First-principles data

Q: What does r2SCAN0 give for orthorhombic SiS2 [Ibam]?
A: The calculated least direct gap is 5.42 eV.

Task: estimate the HSE06 result for Bi2 O6 Sr1 [P3̄1m, No. 162] (geometry optimized with r2SCAN).
Answer: calculated least direct gap 2.91 eV

Q: What does G0W0@HSE06 give for Dy4GaSbS9 [Aea2] (on the r2SCAN structure) (remark: 4f levels left out)?
A: The calculated least direct gap is 3.71 eV.
As measured, it has a band gap of 2.58 eV (orthorhombic).

Task: estimate the r2SCAN+D4 result for cotunnite-type PbBr2 [Pnma].
Answer: calculated least direct gap 3.68 eV
When it is measured, the optical gap is 3.93 eV (8 K, two-photon excitation spectroscopy).